First-principles data

Ti3SbO2 [P-3m1] | HISS | atomic volume: 12.5 A^3/atom
Al2TaC2 [C2/c] | DFT (PBEsol) | atomic volume: 11.6 A^3/atom
Na4TeO5 [I4], +0.5% biaxial strain in the (110) plane | PET-OMAD-S (machine-learned potential) | atomic volume: 13.3 A^3/atom; vs experiment: unstrained Na4TeO5 (P-1): volume = 11.88 Å³/atom (diffraction)
YAgAl [C2/m] | r2SCAN meta-GGA | atomic volume: 21.5 A^3/atom
LuPd4 [I4/m] | BEEF-vdW | atomic volume: 17.3 A^3/atom
ScNi7O12 [Im-3] | r2SCAN meta-GGA | atomic volume: 8.9 A^3/atom
MgZnGaAl2 [I4mm] | r2SCAN meta-GGA | atomic volume: 18.0 A^3/atom
Ba2SrCaSe3S [Pm] | DFT (PBEsol) | atomic volume: 30.4 A^3/atom
VTa8 [I4/mmm] | DFT (PBEsol) | atomic volume: 17.2 A^3/atom
Zr2GeC MAX phase [P63/mmc] | r2SCAN meta-GGA | atomic volume: 16.6 A^3/atom
HfZrTi2Pd4Cu4Ga4 [I-42m], at 2.5 GPa | PET-MAD-S 1.6 (machine-learned potential) | atomic volume: 14.6 A^3/atom
MgBe2Zn2S5 [R3m], -1% biaxial strain in the (10-10) plane | DFT (PBEsol) | atomic volume: 17.6 A^3/atom
SbGaSe2Te [R3m], at 2 GPa | rev-vdW-DF2 | atomic volume: 24.8 A^3/atom
C2HCl5 [Pnma], +2.4% uniaxial strain along [001] | r2SCAN+D4 | atomic volume: 21.5 A^3/atom
Mg3V2S8 [R-3m] | PET-OMAD-S (machine-learned potential) | atomic volume: 21.1 A^3/atom
HgZnSn2Sb4 [C2] | r2SCAN meta-GGA | atomic volume: 33.2 A^3/atom